Computed values

rev-vdW-DF2 predicts that the I_{Se} defect (site 4 of 4) in ZrHf2Se4Te2 (P3m1) (substituted fraction x = 1/16) has a DOS near EF (about ±0.4 eV) of 0.294 states/eV per atom.

RPBE predicts that AuAg (P4/mmm) has a DOS near EF (about ±0.4 eV) of 0.287 states/eV per atom, a Voigt–Reuss–Hill shear modulus of 23.66 GPa, an aggregate Young's modulus Y (VRH) of 65.63 GPa and a ΔE_mix vs. Fm-3m Ag and Fm-3m Au of -59.80 meV atom⁻¹.

rSCAN predicts that the P_{Ge} defect (site 2 of 3) in SnSi5C3Ge3 (Cm) (16.7% P-doped) has a DOS near EF (about ±0.4 eV) of 0.147 states/eV per atom.

PBE+D3 gives the neutral Al_{Au} defect in AuAl2 (I4/mcm) (24-atom host supercell) a DOS near EF (about ±0.4 eV) of 0.311 states/eV per atom.

DFT (PBE) predicts that NbSi2C3 (Cmc2_1) has a DOS near EF (about ±0.4 eV) of 0.263 states/eV per atom.

revPBE predicts that NbScCS (R3m) has a DOS near EF (about ±0.4 eV) of 0.365 states/eV per atom.

DFT (PBE) predicts that Hf2ZrCN2 (C2) has a DOS near EF (about ±0.4 eV) of 0.259 states/eV per atom and a mixing enthalpy with respect to Immm ZrHf2N3 and Immm ZrHf2C3 of -54.63 meV atom⁻¹.

r2SCAN meta-GGA predicts that the neutral Ni_{Co} defect in Fe8NiCo3 (Pm-3m) (24-atom host supercell) has a DOS near EF (about ±0.4 eV) of 0.590 states/eV per atom, a spin polarisation in the vicinity of the Fermi level of -54.84 %, a total spin moment ms of the cell of 56.79 Bohr magnetons and a largest atomic spin magnetic moment of 2.996 Bohr magnetons.

r2SCAN meta-GGA gives the neutral O_{i} defect in SnAuNa2 (F-43m) (32-atom host supercell) a DOS near EF (about ±0.4 eV) of 0.325 states/eV per atom.

DFT (PBE) gives fluorite-type Al2Pt a DOS near EF (about ±0.4 eV) of 0.396 states/eV per atom.

DFT (PBEsol) predicts that face-centered cubic Rh has a DOS near EF (about ±0.4 eV) of 1.452 states/eV per atom.

DFT-LDA predicts that the Hf_{Ta} defect in Ta2Si (I4/mcm) (25% Hf-doped) has a DOS near EF (about ±0.4 eV) of 0.570 states/eV per atom.

PW91 predicts that the Hf_{Ti} defect in Ag3Ti (Pm-3m) (25% Hf-doped) has a DOS near EF (about ±0.4 eV) of 1.125 states/eV per atom, a spin polarisation in the vicinity of the Fermi level of 37.55 %, a total spin moment ms of the cell of 6.7 Bohr magnetons and a largest atomic spin magnetic moment of 1.442 Bohr magnetons.

As measured, Ni4FeLa (alloy, P6/mmm) has an ordered moment of 2.11 μB (for Fe, 20 K, neutron powder diffraction). DFT (PBE) gives Ni4FeLa (P-6m2) a DOS near EF (about ±0.4 eV) of 1.084 states/eV per atom, a spin polarisation in the vicinity of the Fermi level of -53.39 % and a largest atomic spin magnetic moment of 2.680 Bohr magnetons.

r2SCAN meta-GGA gives the neutral V_{Si} defect (next to 4 Ge) in GeSiCSn (Pm) (24-atom host supercell) a DOS near EF (about ±0.4 eV) of 0.124 states/eV per atom.

DFT (PBE) gives the As_{Ge} defect (next to 1 Ge and 3 Sn) in SnSiGe2 (P3m1) (+2% equibiaxial strain parallel to (0001), As doping level 12.5%) a DOS near EF (about ±0.4 eV) of 0.218 states/eV per atom.